monoclinic MnFeF6 in C2, #5 / r²SCAN+U / formation energy from the elements: -2.70 eV atom⁻¹
tetragonal sodium gadolinium tetrafluoride in I4_1/amd, #141 / GGA-PBE / formation energy from the elements: -3.63 eV atom⁻¹; vs measured: NaGdF4 (alloy, P-6): formation enthalpy = -2306 kJ/mol (298 K, oxide melt solution calorimetry)
tetragonal RbAgBr3 in I4/mmm, #139 / r²SCAN+rVV10 / formation energy from the elements: -1.04 eV atom⁻¹
K4SeS2 in R-3m / G0W0 from r²SCAN, before the exciton / calculated G₀W₀ quasiparticle gap (excitonic effects neglected): 3.56 eV
orthorhombic KNiZrF7 in Cmcm, #63 / r²SCAN+U / volume per atom: 14.2 Å^3/atom
monoclinic LiAgIn2S4 in Pc, #7 / r²SCAN+rVV10 / volume per atom: 23.4 Å^3/atom
TlTeS2 in C2/m / GGA-PBE / formation energy from the elements: -0.12 eV atom⁻¹
KEuPSe4 in P21/m / r²SCAN+rVV10 / formation energy from the elements: -1.16 eV atom⁻¹
cubic RaTiO3 in Pm-3m, #221 / an optimally tuned hybrid (PBE-based, with a spin-orbit correction) / calculated smallest vertical gap minus fundamental gap at the optimally tuned hybrid level: 0.00 eV
orthorhombic Ti3Pt5 in Ibam, #72 / GGA-PBE / calculated band gap: 0.00 eV
hexagonal CsIrSe2 in P6_3/mmc, #194 / GGA-PBE / density: 7.73 g/cm³ / decomposition energy (negative if stable): 37 meV/atom / cohesive energy per atom: 3.90 eV atom⁻¹
monoclinic Bi4MnS7 in C2/m, #12 / r²SCAN / maximum local magnetic moment: 4.30 Bohr magnetons / magnetisation μ0M: 0.00 T / energy gain of the FM state over the most stable alternative spin configuration: -12 meV per magnetic atom
tetragonal CaMn2Ge2 in I4/mmm, #139, transition: Néel / PBE linear response / Curie-Weiss temperature from linear response: 843 K
tetragonal lead(IV) fluoride in I-42m, #121 / r²SCAN / volume per atom: 12.0 Å^3/atom; vs measured: PbF4 (I4/mmm): volume = 14.48 Å³/atom (diffraction)
(SClF2)(AsF6) in P21 / r²SCAN+D4 / volume per atom: 15.5 Å^3/atom
tetragonal Co3S2Br2 in P-4m2, #115 / r²SCAN+rVV10 / maximum local magnetic moment: 2.28 Bohr magnetons / magnetisation μ0M: 0.00 T / energy gain of the FM state over the most stable alternative spin configuration: -169 meV per magnetic atom